DFT results

When an InAl4P4As(010) slab [#44] (7.9 Å slab) is calculated with HSEsol+SOC, the calculated Eg^dir is 1.892 eV.

We ran DSH on MgZn3O4 [Cc] and found that its calculated widest band gap in the vicinity of the Fermi level is 4.564 eV and its calculated E_gap (HOMO-LUMO) is 4.564 eV. In experiments on Mg0.25Zn0.75O (alloy, wurtzite, P63mc), the band gap is 3.8 eV (film, 300 K, optical absorption).

We ran r2SCAN meta-GGA on a FeIr3Ga2(101) slab [#123] (11.4 Å slab) (remark: doubtful: it includes the strain energy of another functional's geometry) and found that its surface energy is 2.29 J/m².

When ZrFe6P4 [#187] is calculated with DFT (PBEsol), the a is 6.383 Å and the unit cell dimension c is 3.464 Å.

We ran r2SCAN meta-GGA on a CaAg2Ge2(100) slab [#139] (6.4 Å slab) and found that its surface energy is 1.00 J/m².

When a Bi_Ta center in TiTaW6 [#123] (substitution level 1/4) is calculated with HSE06 hybrid DFT, the DOS within ~0.4 eV of EF is 0.476 states/eV per atom.

We ran r2SCAN+SOC on the (110) surface of HfNb2Mo [P4/mmm] (9.1 Å film) and found that its surface energy is 2.12 J/m².

When SrAl [#63] is calculated with optB88-vdW, the DOS within ~0.4 eV of EF is 0.739 states/eV per atom.

When HfZr6In [#187] is calculated with r2SCAN-L, the formation enthalpy is -0.10 eV atom⁻¹.

When HfPdCu [#123] is calculated with vdW-DF-C09, the calculated bandgap energy is 0.00 eV.

We ran HSE06 hybrid DFT on a neutral v_Se center in Sc4As3Se [#65] (32-atom supercell, elemental reference states) (remark: doubtful: it includes the strain energy of another functional's geometry) and found that its formation energy is 4.36 eV.

We ran r2SCAN+rVV10 on a neutral H_i center in potassium tetraiodoaurate [#14] (simulation box of 24 atoms) and found that its calculated widest band gap in the vicinity of the Fermi level is 1.642 eV and its calculated E_gap (HOMO-LUMO) is 0.000 eV.

When an Ag6Al(0001) slab [#148] (4.7 Å slab) is calculated with DFT (PBEsol) (remark: doubtful), the DOS within ~0.2 eV of EF is 0.340 states/eV per atom.

We ran r2SCAN meta-GGA on Sc2TiN3 [I4/mmm] and found that its DOS within ~0.4 eV of EF is 0.232 states/eV per atom.

We ran r2SCAN meta-GGA on a Sn_In center (next to 2 As and 2 Te) in AgIn3As2Te2 [#115] (substitution level 1/12) and found that its calculated E_gap (HOMO-LUMO) is 0.000 eV.

We ran LAK on a neutral v_Se center in ZrNbSe2Te2 [#10] (simulation box of 24 atoms) and found that its DOS within ~0.4 eV of EF is 0.434 states/eV per atom.